| crystal | symmetry | case | theory | result | experimental value |
|---|---|---|---|---|---|
| Mg2CrF6 | #10 | - | r2SCAN+U | volume 13.1 A^3/atom | - |
| IrZn | #194 | - | r2SCAN | heat of formation -0.20 eV/atom | - |
| Hg3Ga4Se9 | #5 | - | a Pourbaix diagram (r2SCAN+rVV10, with tabulated energies of ions and oxides) | maximum percentage of non-O, non-H atoms lost to dissolution or gas evolution at pH 1 from −0.7 to 0.7 V 81 %; volume of O-bearing solid corrosion products normalised to the parent volume where the parent is least stable in the −0.7 to 0.7 V window at pH 1 0.0; max. ΔG_pbx (pH 1, −0.7 to 0.7 V) 0.59 eV/atom | - |
| La3Cu3Bi4 | #220 | - | HSE06 | theoretical Eg^dir 0.60 eV | - |
| Ba2InO2N | #36 | compare: mixture | PBE | bandgap (GGA-PBE) 1.65 eV | - |
| La7Pt3 | #186 | - | PBE | volume 30.9 A^3/atom | - |
| ScTiGe | #139 | - | r2SCAN | theoretical energy gap 0.00 eV | - |
| Au3In | #139 | - | r2SCAN | theoretical energy gap 0.00 eV | - |
| KCoSe2 | #122 | - | r2SCAN+rVV10 | volume 24.7 A^3/atom | - |
| Y2CF2 | #166 | - | HSE06 | theoretical Eg^dir 1.99 eV | - |
| Li2GeVO5 | #129 | - | r2SCAN+rVV10 | calculated density 3.83 g/cm3; energy relative to competing phases 18 meV per atom; energy of cohesion 5.29 eV/atom | - |
| LaZrI6 | P2/m | - | HSE06 | theoretical Eg^dir 1.12 eV | - |
| BiB2O3F3 | #8 | - | r2SCAN with spin-orbit coupling | r²SCAN spin-splitting energy ΔE at the VBM 22 meV; r²SCAN spin-splitting energy ΔE at the CBM 186 meV; valley splitting energy at the top of the valence band with the r2SCAN meta-GGA 22 meV | - |
| barium titanate (BaTiO3) | #76 | - | r2SCAN | heat of formation -3.41 eV/atom | BaTiO3 (P4mm): formation enthalpy = -1653 kJ/mol, or -3.4266 eV/atom (298 K) |
| VAu3 | #221 | - | r2SCAN | calculated density 15.59 g/cm3; energy relative to competing phases 127 meV per atom; energy of cohesion 3.74 eV/atom; DOS(EF) 0.67 per eV per atom | - |
| CdCr2Te4 | Fd-3m | - | r2SCANh | magnetic moment 0.86 Bohr magnetons per atom | - |